Simulation summary

At the r2SCAN+rVV10 level, Cr3Ga in R-3m, #166 shows a net magnetization of 0.00 Bohr magnetons per atom.
At the DFT (r2SCAN) level, Be(BF4)F in P2_12_12_1, #19 shows a net magnetization of 0.00 Bohr magnetons per atom.
According to DFT (r2SCAN), PuNi2Si2 in I4/mmm, #139 has a net magnetization of 0.00 Bohr magnetons per atom.
At the HSEsol level, Rb2CdSiS4 in I-42m, #121 shows a net magnetization of 0.00 Bohr magnetons per atom.
At the DFT (PBE) level, Ti3W5Cu6 in P4mm, #99 shows a net magnetization of 0.03 Bohr magnetons per atom.
Experimentally, Mn2CoGa (F-43m) has a saturation moment per atom of 0.525 μB (5 K, magnetometry). According to DFT (r2SCAN), Mn2CoGa in Ama2, #40 has a net magnetization of 0.00 Bohr magnetons per atom.
At the r2SCAN+rVV10 level, BaIn2SiS6 in P1 shows a net magnetization of 0.00 Bohr magnetons per atom.
According to HSEsol, Cs2MgPd2Se4 in Fmmm, #69 has a net magnetization of 0.00 Bohr magnetons per atom.
At the DFT (r2SCAN) level, Cu2CoMnS4 in I-42m, #121 shows a net magnetization of 0.00 Bohr magnetons per atom.
According to DFT (r2SCAN), Cd2GaSi2As5 in C2, #5 has a net magnetization of 0.00 Bohr magnetons per atom.
At the r2SCAN+rVV10 level, CsInO2 in I-42d, #122 shows a net magnetization of 0.00 Bohr magnetons per atom.
According to r2SCAN+rVV10, SrMnBeAs2 in P4/nmm has a net magnetization of 0.00 Bohr magnetons per atom.
At the r2SCAN+U level, double perovskite Ba2MnMoO6 shows a net magnetization of 0.00 Bohr magnetons per atom.
According to DFT (r2SCAN), Na2Li2P2S6 in C2/m has a net magnetization of 0.00 Bohr magnetons per atom.
According to DFT (r2SCAN), LiMgAlF6 in P312, #149 has a net magnetization of 0.00 Bohr magnetons per atom.
According to DFT (r2SCAN), TiVSi in Pnma, #62 has a net magnetization of 0.00 Bohr magnetons per atom.
At the DFT (r2SCAN) level, Cs3Au2Cl in P-3m1, #164 shows a net magnetization of 0.00 Bohr magnetons per atom.
At the DFT (PBE) level, Mo2N in I41/amd shows a net magnetization of 0.00 Bohr magnetons per atom.
According to DFT (r2SCAN), VCr2P3 in P63/mmc has a net magnetization of 0.00 Bohr magnetons per atom.
At the DFT (PBE) level, Fe2Si (diiron silicide) in P-3m1, #164 shows a net magnetization of 0.00 Bohr magnetons per atom.
According to DFT (PBE), Eu3Ta2O3N4 in I4/mmm, #139 has a net magnetization of 1.58 Bohr magnetons per atom.
According to DFT (r2SCAN), MnPdF5 in P-1, #2 has a net magnetization of 0.57 Bohr magnetons per atom.
At the r2SCAN+rVV10 level, TlSn2Cl5 in I4/mcm, #140 shows a net magnetization of 0.00 Bohr magnetons per atom.
According to DFT (r2SCAN), Sr2Ag2NiO2Se2 in I4/mmm, #139 has a net magnetization of 0.00 Bohr magnetons per atom.